First-principles data

crystal  space group  system  functional  result  lab value
TaTeSe  P3m1  -  r2SCAN+D4  magnetization M 0.00 μB per atom  -
YB12 (yttrium dodecaboride)  Fm-3m  compare: mixture  LDA  DFT-LDA atomic volume 7.79 Å³/atom; LDA-calculated formation enthalpy ΔH_f at 0 K -0.264 eV per atom  volume 8.11 Å³/atom (diffraction)
CoTcF6  R-3  -  r²SCAN  magnetization M 0.00 μB per atom  -
TlGa3  Pmmn  -  r²SCAN  magnetization M 0.00 μB per atom  -